Simulation summary

Measurements on WS2 (P63/mmc) find a volume of 17.68 Å³/atom (diffraction). According to rev-vdW-DF2, 2H-tungsten disulfide (P6₃/mmc) has a volume of 18.0 Å³ per atom.